| compound | space group | experimental value | theory | remark | result |
|---|---|---|---|---|---|
| CuAgF4 | P2_1/c | - | r2SCANh | - | largest atomic moment 0.82 μB; magnetisation 0.00 T; lead of parallel spins over the best other order -8 meV per magnetic atom |
| MnNiZnO4 | Imma | MnNiZnO4 (spinel, Fd-3m): saturation moment per atom 0.124 μB (4.2 K) | r2SCAN meta-GGA | - | largest atomic moment 2.49 μB; magnetisation 0.17 T; lead of parallel spins over the best other order -55 meV per magnetic atom |
| Sn3FeZr5 | P6_3/mcm | - | r2SCAN meta-GGA | - | largest atomic moment 2.40 μB; magnetisation 0.07 T; size of the spin polarisation at Fermi level 1 %; lead of parallel spins over the best other order 20 meV per magnetic atom |
| FeMnAs | Pnma | FeMnAs (tetragonal, P4/nmm): ordered moment 3.6 μB (for Mn, 290 K) | r2SCAN meta-GGA | - | largest atomic moment 3.88 μB; magnetisation 0.51 T; size of the spin polarisation at Fermi level 5 %; lead of parallel spins over the best other order -27 meV per magnetic atom |
| MnCa2TeO6 | R-3 | - | r2SCAN+U | - | largest atomic moment 4.20 μB; magnetisation 0.00 T; lead of parallel spins over the best other order -19 meV per magnetic atom |
| Fe2NiAl | F-43m | saturation moment per atom 1.115 μB (inverse Heusler, Hg2CuTi type, SQUID magnetometry) | r2SCAN meta-GGA | - | largest atomic moment 2.86 μB; magnetisation 1.27 T; size of the spin polarisation at Fermi level 25 %; lead of parallel spins over the best other order 83 meV per magnetic atom |
| CoLiP3O9 | P2_12_12_1 | - | r2SCAN+U | the magnetic order is undecided | largest atomic moment 2.65 μB; magnetisation 0.23 T |
| SrFeGe2O6 | C2/c | - | r2SCAN+U | - | largest atomic moment 3.50 μB; magnetisation 0.00 T; lead of parallel spins over the best other order -3 meV per magnetic atom |
| CrFeCs2S4 | Imm2 | - | r2SCAN meta-GGA | the magnetic order is undecided | largest atomic moment 3.21 μB; magnetisation 0.00 T |
| Mn2Sr2O5 | Amm2 | Mn2Sr2O5 (Pbam): ordered moment 3.44 μB (for Mn, at 20 K, by neutron diffraction, on a powder) | r2SCAN+U | - | largest atomic moment 3.49 μB; magnetisation 0.00 T; lead of parallel spins over the best other order -156 meV per magnetic atom |
| TaGdGe | P4/nmm | - | r2SCAN meta-GGA | - | largest atomic moment 7.28 μB; magnetisation 1.40 T; size of the spin polarisation at Fermi level 38 %; lead of parallel spins over the best other order 14 meV per magnetic atom |
| Co3Ni4Sn | Fmmm | - | r2SCAN meta-GGA | - | largest atomic moment 2.13 μB; size of the spin polarisation at Fermi level 47 % |
| CrTe | F-43m | CrTe (NiAs type, P63/mmc): ordered moment 2.45 μB (for Cr), saturation magnetisation 0.31 T (293 K) | r2SCAN meta-GGA | - | largest atomic moment 3.74 μB; magnetisation 0.77 T; size of the spin polarisation at Fermi level 100 %; lead of parallel spins over the best other order 206 meV per magnetic atom |
| CrK2Cl4 | P2_1/c | - | r2SCAN+U+rVV10 | - | largest atomic moment 3.44 μB; magnetisation 0.00 T; lead of parallel spins over the best other order -1 meV per magnetic atom |
| BiMn2ThN | Cmcm | - | r2SCAN+rVV10 | - | largest atomic moment 3.94 μB; magnetisation 0.00 T; size of the spin polarisation at Fermi level 0.0 % |
| Mn3SeS2 | P-62m | - | r2SCAN meta-GGA | - | largest atomic moment 4.25 μB; magnetisation 0.00 T; lead of parallel spins over the best other order -206 meV per magnetic atom |